Simulation summary

crystal  space group  system  lab value  functional  remark  result
monoclinic BiSb<sub>3</sub>Te<sub>6</sub>  Cm, #8  neutral Te vacancy (site 4 of 6), supercell size: 30 atoms, reference: pure elements  -  PET-OMAD-S+D3(BJ) (machine-learned potential)  -  ΔE<sub>f</sub> 1.5 eV
orthorhombic PtPd<sub>2</sub>Ni<sub>3</sub>Si<sub>3</sub>  Amm2, #38  (010) slab, t<sub>film</sub> = 21.3 Å  -  DFT-r2SCAN  -  vacuum work function 4.8 eV
LiAl  R-3m  neutral Al vacancy, under +2% of biaxial strain in the (111) plane, 32-atom cell  -  DFT-PBEsol  -  mean radial shift ⟨Δr⟩ of the defect's first neighbours (negative if inward) -0.218 Å; maximum host-atom displacement 0.528 Å
monoclinic WMo<sub>3</sub>S<sub>6</sub>Se<sub>2</sub>  Cm, #8  neutral Mo vacancy (site 1 of 3), supercell size: 24 atoms, reference: pure elements  -  SevenNet-0 (machine-learned potential)  doubtful: it includes the strain energy of another functional's geometry  ΔE<sub>f</sub> 4.8 eV
BiSb3Se3Te3  Cm  -  -  PET-OMat-S+D3(BJ) (machine-learned potential)  -  lowest Γ-point phonon frequency excluding acoustic modes (imaginary reported as negative) 43.00 cm-1
cubic ordered Na<sub>0.25</sub>Li<sub>0.75</sub>I  Pm-3m, #221  -  -  DFT-PBEsol  -  bulk modulus 21 GPa
Cd2SSe  P3m1  (11-20) surface, 4.2 Å film  -  DFT-HSE06  -  theoretical VBM–CBM gap 3.2 eV
cubic Au  Fm-3m, #225  substitutional Al, 1 in every 27 substituted  -  MACE-MPA-0 (machine-learned potential)  -  ΔE<sub>sub</sub> -0.9 eV
MoS<sub>2</sub>  -  Cl incorporated on the S sublattice in a sheet, doped with 12.5% chlorine  -  WC  doubtful  theoretical largest spacing between adjacent energy levels near the Fermi level 1.144 eV
trigonal ZrTiS<sub>2</sub>Se<sub>2</sub>  P-3m1, #164  -  -  PBE+D3(BJ)  -  second-order elastic constant C<sub>33</sub> 50.38 GPa; second-order elastic constant C<sub>44</sub> 16.53 GPa
rhombohedral Hf<sub>5</sub>CN<sub>4</sub>  R-3m, #166  -  -  DFT (LDA)  -  near-Fermi-level density of states (DOS, window half-width ≈ 0.4 eV) 0.257 states/eV per atom
trigonal ordered Sn<sub>0.25</sub>Ge<sub>0.75</sub>  P3m1, #156  neutral Sn vacancy, 36-atom supercell  -  DFT-PBEsol  -  near-Fermi-level density of states (DOS, window half-width ≈ 0.4 eV) 0.213 states/eV per atom
monoclinic CoCu<sub>4</sub>  C2/m, #12  (100) slab, t<sub>film</sub> = 7.3 Å  -  WC  -  vacuum work function 4.7 eV
orthorhombic SnSi<sub>2</sub>Ge<sub>3</sub>  Imm2, #44  (010) slab, H-passivated thin film, t = 18.2 Å  -  DFT-PBE  -  electron affinity χ 3.7 eV
orthorhombic CdAs  Pbca, #61  (001) slab, t<sub>film</sub> = 8.2 Å  -  DFT (LDA)  -  E<sub>vac</sub> − E<sub>VBM</sub> 4.7 eV
trigonal Ge<sub>2</sub>Si  P3m1, #156  (11-20) slab, H-passivated thin film, t = 7.9 Å  -  HSE06@PBE  -  electron affinity χ 3.1 eV
HfNbO4  P21/c, #14  (001) surface plane, 8.0 Å thin film  -  BLYP  -  near-Fermi-level density of states (DOS, window half-width ≈ 0.2 eV) 0.634 states/eV per atom
D03 Mg<sub>3</sub>Pr  -  -  -  DFT-PBE  not the ground state  bulk modulus 39 GPa
orthorhombic Zn<sub>2</sub>CdS<sub>3</sub>  Cmc2<sub>1</sub>, #36  (100) slab, t<sub>film</sub> = 11.9 Å  -  DFT-PBEsol  doubtful: it includes the strain energy of another functional's geometry  E<sub>surf</sub> 0.5 J m⁻²
orthorhombic ScCoSi  Pnma, #62  -  -  DFT-PBEsol  -  near-Fermi-level density of states (DOS, window half-width ≈ 0.4 eV) 0.538 states/eV per atom
zinc-blende BP  F-43m  (110) surface, 11.3 Å film  BP (F-43m): smallest direct gap = 4.25 eV (film, photo- and electroreflectance)  HSE06@PBE  -  theoretical E<sub>g</sub>^dir 1.998 eV
K2NiF4-type Sr<sub>2</sub>MnO<sub>4</sub>  -  neutral Sr vacancy, 28-atom supercell  -  WC  doubtful: the moment doesn't fit the electron count, so bands are partly filled on this k-mesh  M<sub>tot</sub> per cell 0.514 μ_B; largest on-site spin moment 2.396 μ_B
Hf3Se5Te  R3  -  -  PBE+D3(BJ)  -  atomic volume 25 Å3/atom
monoclinic AlGaHfMoO<sub>8</sub>  Cm, #8  -  -  DFT-r2SCAN  doubtful  hole effective mass (harmonic mean over directions) 6.190 m₀